Computed values

Q: What does HSE06 give for cubic Na₃SbSe₄?
A: The computed band-gap energy is 1.86 eV.

Q: What does PBEsol give for Ga2 Ge2 Pd3 Pt1 [Pm] (lattice parameters set to Pd₃PtGe₂Si₂ values)?
A: The computed band-gap energy is 0.00 eV.

Q: What does HSE06@PBE give for O9 Pb3 Sn2 Zr1 [Cmmm]?
A: The computed band-gap energy is 3.81 eV.

Task: estimate the HSE06 result for Cu1 Nb1 O3 [R-3c] (+1% isotropic strain within the (0001) plane).
Answer: computed band-gap energy 1.36 eV
In experiments on unstrained Cu1 Nb1 O3 (C2/m), the band gap is 2.0 eV.